DFT results

At the DFT (r2SCAN) level, InSiP (space group R3m) shows a formation energy from the elements of -0.19 eV per atom. According to hybrid DFT (HSE06), Fe3Rh2PdNi6 (space group Pmm2) has a theoretical bandgap energy of 0.00 eV. At the rev-vdW-DF2 level, Tl₂SnF₂Cl₄ (space group C2/m) (-1% biaxial strain parallel to (001)) shows a theoretical bandgap energy of 2.64 eV. At the DFT (r2SCAN) level, Ba₂MnTeO₆ (space group I4/mmm) (remark: not the ground state) shows a total magnetic moment per atom of 0.50 μB per atom. According to hybrid DFT (HSE06), 6H-silicon carbide (strained +0.75% in shear between [1-100] and [11-20]) has an average nearest-neighbour interatomic distance of 1.878 Å, a minimum first-shell distance around C of 1.877 Å and a longest C–X distance (X = first-shell neighbor) of 1.889 Å. According to DFT-PBEsol, YAl₃B₂N₆ (space group P3m1) (P = 10 GPa) (remark: doubtful) has an average electron effective mass of 1.69 m0. According to SevenNet-l3i5 (machine-learned potential), Ag₂ZnGeS₂Se₂ (space group Fmm2) has a bulk modulus B_0 of 50 GPa. At the LDA (VWN) level, Mn₂PtPdNi₂ (space group P4/mmm) (P = 2 GPa) shows a total magnetic moment per atom of 1.44 μB per atom. According to MACE-MPA-0 (machine-learned potential), PtCu₅ (space group P2/m) has a mean atomic volume of 12.8 Å³/atom. According to DFT-PBEsol, RbLiH2Br2Cl2 (space group C2) has an average electron effective mass of 0.41 m0. According to MS1, mu-Nb6Co7 (space group R-3m) has a total magnetic moment per atom of 0.66 μB per atom. When SrZnO2 (Pnma) is measured, the band gap is 3.95 eV (nanostructure, optical absorption edge). At the hybrid DFT (HSE06) level, strontium zinc oxide (space group P4/mmm) (remark: doubtful) shows a theoretical bandgap energy of 0.59 eV. At the PBEsol+DMFT level, CrPt6Sb (space group P4/mmm) shows a largest long-lived d-shell local moment in the paramagnetic state of 3.841 μ_B and a largest unscreened (instantaneous) d-shell local moment of 4.008 μ_B. According to DFT-PBEsol, CGeSi₃ (space group C2/m) has a density of states within about 0.2 eV of the Fermi energy of 0.117 states/eV per atom. According to DFT-PBEsol, Y₂NiZn (space group P2₁/m) has a mean atomic volume of 20.8 Å³/atom. In experiments on SeO2 (P42/mbc), the refractive index is 1.76 (at 589 nm). According to mBEEF, selenium dioxide (space group P4₂/mbc) has a strong optical absorption onset E_onset at 10 μm⁻¹ of 4.385 eV, an optical reflectivity at a wavelength of 589 nm of 13.13 %, a real part of the complex refractive index at 589 nm of 2.136, an extinction coefficient k at 589 nm of 0.000, a real part of the complex refractive index at 193 nm of 1.884 and an extinction coefficient k at 193 nm of 1.177.